DFT results

- NiCaBN (P4/nmm): r²SCAN ΔHf -0.98 eV/atom
- KGeBrCl2 (P21/m): r2SCAN+rVV10 ΔHf -1.42 eV/atom
- Tl6In6Se11S (C2/m): r2SCAN+rVV10 ΔHf -0.63 eV/atom
- BeKB3C2 (P212121): r2SCAN+rVV10 ΔHf 0.03 eV/atom
- IrU3 (C2): r²SCAN ΔHf -0.21 eV/atom
- TiGa2ZnN4 (Pc): r²SCAN ΔHf -0.83 eV/atom
- BiSnKAs2 (P3m1): r2SCAN+rVV10 ΔHf -0.32 eV/atom
- Be2CoAs (P4/nmm): r²SCAN ΔHf 0.01 eV/atom
- monoclinic SnCu2S3: r²SCAN ΔHf -0.42 eV/atom [lab value: formation enthalpy -263.8 kJ/mol (powder, measured enthalpy of 2CuS + SnS reaction)]
- Mg2NaKF6 (R3): r²SCAN ΔHf -3.52 eV/atom
- GaTlTe2 (I4/mcm): r2SCAN+rVV10 ΔHf -0.44 eV/atom
- Tl5Te2Br (I4/mcm): r²SCAN ΔHf -0.53 eV/atom [lab value: formation enthalpy -344.5 kJ/mol (298 K, EMF)]
- PdLaP (P63/mmc): r²SCAN ΔHf -1.44 eV/atom
- LiCa3SnSb (Pmc21): r²SCAN ΔHf -0.90 eV/atom
- LiSr2PdH5 (P4mm): r²SCAN ΔHf -0.57 eV/atom
- BiTe (P-3m1): r2SCAN+rVV10 ΔHf -0.23 eV/atom [lab value: formation enthalpy -34 kJ/mol (298 K, EMF of concentration cells)]
- WHg2Te2O8 (C2/c): HSE ΔHf -1.14 eV/atom
- SnRh2Lu (Fm-3m): r²SCAN ΔHf -0.87 eV/atom
- GaBiNa4O6 (C2): HSE ΔHf -1.52 eV/atom
- Ca3Sb2I6 (R-3m): optB86b-vdW ΔHf -1.33 eV/atom
- SnPb2TeSe2 (P-3m1): r2SCAN+rVV10 ΔHf -0.52 eV/atom
- Na2TiB2O6 (R-3): r²SCAN ΔHf -2.69 eV/atom
- Ba2IrH5 (I4mm): r2SCAN+rVV10 ΔHf -0.67 eV/atom
- Sm3WO9B (P63): r²SCAN ΔHf -3.31 eV/atom
- α-CrCdO4: r2SCAN+rVV10 ΔHf -1.73 eV/atom
- AlRhNbLi (P4/nmm): r²SCAN ΔHf -0.45 eV/atom
- MoNa3O4Cl (P4/nmm): r²SCAN ΔHf -2.21 eV/atom
- weissbergite (TlSbS2): HSE06+D3 ΔHf -0.38 eV/atom
- CuSr (Cmcm): r²SCAN ΔHf -0.03 eV/atom
- VNa2Br2Cl2 (Cmmm): r2SCAN+U+rVV10 ΔHf -1.71 eV/atom
- Sn2TlTe3 (P-3m1): r2SCAN+rVV10 ΔHf -0.30 eV/atom
- Ru4Ni16Ti3P6 (Cm): r²SCAN ΔHf -0.55 eV/atom